When NbSn3S2Se6 in P3m1 is calculated with rVV10 (remark: doubtful: it relaxed to a cell whose proportions differ from the given one's by over 8%), the mean atomic volume is 24 Å3/atom.
We ran OFR2 on Ti4CuZn in P4/mmm and found that its N(E) within ~0.2 eV of EF is 0.798 states/eV per atom.
We ran HSE06 on BiInSb2Se6 in Imm2 and found that its mean atomic volume is 26 Å3/atom.
We ran HSEsol on Mg2Pt2Ga in C2/m and found that its mean atomic volume is 17 Å3/atom.
When Ag2In in C2/c is calculated with SevenNet-l3i5 (machine-learned potential) (remark: doubtful: it relaxed to a cell whose proportions differ from the given one's by over 8%), the enthalpy of formation is -0.1 eV per atom.
We ran PBEsol on ordered Ni2Ga0.5Al0.5Sn in Pmmm and found that its wavenumber of the lowest-lying optical phonon at the Brillouin zone centre (negative if imaginary) is 30.05 cm-1.
When RuCu2Ag in F-43m is calculated with HSEsol (remark: without LO-TO splitting), the highest Γ-point phonon frequency is 213 cm-1.
We ran r2SCAN on TaRuC in P-62m and found that its N(E) within ~0.2 eV of EF is 0.501 states/eV per atom.
When MgTiGa2 in P4/mmm is calculated with HSE06, the B0 is 94 GPa.
When Zr2WSi6 in C222 is calculated with SCAN+rVV10, the N(E) within ~0.2 eV of EF is 0.226 states/eV per atom.
When K2Li2TiTe4 in C222 is calculated with rev-vdW-DF2, the mean atomic volume is 33 Å3/atom.
We ran HSE06 on CdS in P63mc (at p = 6 GPa) and found that its calculated band gap is 2.4 eV. Experiment gives CdS (phase not stated) at ambient pressure a band gap of 2.4 eV (bulk crystal).
We ran PBEsol on HfPtNiCu in Pmmm (remark: without LO-TO splitting) and found that its highest Γ-point phonon frequency is 221 cm-1.
When SiGe7 in I-42m is calculated with r2SCAN, the density is 4.962 g/cm^3, the nearest-neighbor distance averaged over all atoms is 2.426 Å, the cell length a is 5.641 Å, the unit cell dimension c is 11.28 Å and the mean distance between the silicon site and the 4 closest atoms is 2.408 Å.
We ran PBEsol on Sr3Ag2Mg2P4 in P-3m1 and found that its mean atomic volume is 23 Å3/atom.
We ran r2SCAN on KMg2Cd2As3 in R-3m and found that its wavenumber of the lowest-lying optical phonon at the Brillouin zone centre (negative if imaginary) is 44.87 cm-1.
We ran PET-OMAD-S (machine-learned potential) on AgInS2 in Pmn21 and found that its mean atomic volume is 24 Å3/atom. As measured, AgInS2 (R-3m) has a volume of 19.76 Å³/atom (diffraction).
We ran HSE06 on Hf2N2S in I4/mmm and found that its B0 is 137 GPa.
When TiVGe4 in F222 is calculated with LDA, the N(E) within ~0.2 eV of EF is 0.432 states/eV per atom.
When ordered Mg0.5Cd0.5S0.75Te0.25 in Cmmm is calculated with AM05, the mean atomic volume is 21 Å3/atom.
When CuTl3Sb2Te2 in P-4m2 (at the lattice parameters of CuIn3Sb2Te2) is calculated with PBEsol (remark: without LO-TO splitting), the highest Γ-point phonon frequency is 183 cm-1.
When ZrNbTi2N4 in Pmm2 is calculated with PBEsol, the ρ(300 K) is 24 micro-ohm cm.
When Li2AcAlSe3S in Cm is calculated with PBEsol, the static dielectric constant κ is 13.
When Y2Pt3Cu in R-3m is calculated with PBEsol, the wavenumber of the lowest-lying optical phonon at the Brillouin zone centre (negative if imaginary) is 45.15 cm-1, the ab-plane electron-phonon resistivity at 300 K is 33.55 micro-ohm cm, the e-ph resistivity at 300 K (I ∥ c) is 17.81 micro-ohm cm, the electron-phonon coupling constant λ is 0.325 and the mean free path le of conduction electrons at 300 K is 5.946 nm.